DFT results

Formula & Symmetry & Case & Method & Remark & Result & experimental value \\
\hline
BaC2N2S2 & C2/c, #15 & - & r2SCAN meta-GGA & - & lattice constant a 10.44 Å; lattice constant b 6.832 Å; lattice constant c 8.523 Å & a = 10.188, b = 6.872, c = 8.522 Å (diffraction, on the paper's own axes) \\
Al4SbAs3 & P-43m, #215 & - & rSCAN & doubtful: it includes the strain energy of another functional's geometry & energy of mixing from AlSb and AlAs in the F-43m structure 30.96 meV/atom & - \\
WRuO4 & Cmmm & (100) surface, 6.8 Å film & GGA-PBE & - & work function 5.67 eV & - \\
GaBSb2 & R3m, #160 & - & r2SCAN meta-GGA & - & calculated band gap 0.00 eV & - \\
calcium chloride (CaCl2) & R-3m, #166 & free-standing 2D crystal, 2 layers thick & rev-vdW-DF2 & - & ionization energy 8.17 eV & - \\
IrNiGe2 & Pmn21 & (100) surface, 5.4 Å film & GGA-PBE & doubtful: it includes the strain energy of another functional's geometry & surface energy 1.55 J/m² & - \\
V2Zr2S3Se5 & - & free-standing 2D crystal & GGA-PBEsol & - & mean distance to the nearest neighbour 2.476 Å; height between the outermost atoms 3.309 Å; lattice constant a 3.462 Å; lattice constant b 12.03 Å; mean distance from Zr to its 6 nearest neighbours 2.580 Å & - \\
In2AlGaO6 & R3 & - & MACE-MPA-0 (machine-learned potential) & - & volume 11.2 Å³ per atom & - \\